formula  symmetry  case  method  result  observed
rhombohedral Nd5Na3Se8  #166  -  r2SCAN meta-GGA  compression modulus 52 GPa  -
PdAs2  Pa-3  (201) surface  r²SCAN+rVV10  E_surf 1.35 J/m2  -
YZrN2  R-3m  -  the RPA on the bulk modulus (on r²SCAN's orbitals)  B_0 (RPA) 221.7 GPa  -
cubic Tb3Se4  #220  -  r2SCAN meta-GGA  mean atomic volume 23.5 Å³/atom  volume = 23.60 Å³/atom (diffraction)